Computed values

crystal  space group  case  method  remark  formation energy from the elements [eV/atom]  experiment
rhombohedral HgZnS2  R3m  -  LAK  doubtful: it includes the strain energy of another functional's geometry  -0.54  -
orthorhombic Sn2Ge2HfSi3O16  Pmm2  -  DFT (PBEsol)  -  -2.23  -
hexagonal RuPt  P-6m2  -  r2SCAN+rVV10  doubtful: it includes the strain energy of another functional's geometry  0.14  -
1T-HfS2  P-3m1  -  optB88-vdW  doubtful: it includes the strain energy of another functional's geometry  -1.88  -
trigonal Ga5Al3N3Sb5  P3m1  -  SevenNet-0 (machine-learned potential)  doubtful: it relaxed to a cell whose proportions differ from the given one's by over 8%  0.00  -
monoclinic Pb6Te2SSe3  Cm  -  PET-OMAD-S (machine-learned potential)  -  -0.42  -
trigonal MoSi2C3  P3m1  -  PET-MAD-S 1.6 (machine-learned potential)  -  -0.03  -
beta-SnF2  P2_12_12_1  -  DFT (PBE)  doubtful: it includes the strain energy of another functional's geometry  -2.24  SnF2 (C2/c): formation enthalpy -648.5 kJ/mol, or -2.24 eV/atom (298.15 K)
monoclinic PdSeS  P2_1/c  -  DFT (PBE)  doubtful: it includes the strain energy of another functional's geometry  -0.22  -
HfSnSi2O8  Imm2  -  DFT (PBEsol)  -  -2.62  -
WGeSi  I4mm  -  revPBE  doubtful: it includes the strain energy of another functional's geometry  -0.08  -
B20 NiSi  P2_13  -  DFT-LDA  doubtful: it includes the strain energy of another functional's geometry  -0.47  NiSi (Pnma): formation enthalpy -20.6 kcal/mol (298 K)
rhombohedral Bi2Te2Se  R-3m  -  r2SCAN+D3(BJ)  doubtful: it includes the strain energy of another functional's geometry  -0.33  formation enthalpy -102 kJ/mol, or -0.211 eV per atom (at 298 K, by electromotive force measurements)
Y3In2Ga2AlN8  C222  -  SevenNet-l3i5+D3(BJ) (machine-learned potential)  -  -0.76  -
hexagonal SrPt5  P6/mmm  -  DFT (PBE)  -  -0.54  -
tetragonal LaGe2NbO8  I-4m2  -  BLYP  -  -2.25  -
LaB2O4Br  P-1  -  DFT (PBEsol)  -  -2.74  -
NiCoSi4  R-3m  -  DFT (PBE)  -  -0.44  -
orthorhombic Mg2Zn2STe3  Pmm2  -  DFT-LDA  -  -0.66  -
IrBr3  C2/m  sheet, 1 layer  r2SCAN+D3(BJ)  -  -0.53  -
monoclinic Ta4Nb2CN5  Pm  -  DFT (PBEsol)  -  -1.41  -
KAlTe2  I4/mcm  -  DFT-LDA  doubtful: it includes the strain energy of another functional's geometry  -0.83  -
Pb3S2Se  Immm  -  PET-MAD-S 1.6 (machine-learned potential)  -  -0.70  -
zinc-blende ZnSe  F-43m  -  PBE+D4  doubtful: it includes the strain energy of another functional's geometry  -0.67  formation enthalpy -163.2 kJ/mol (298 K)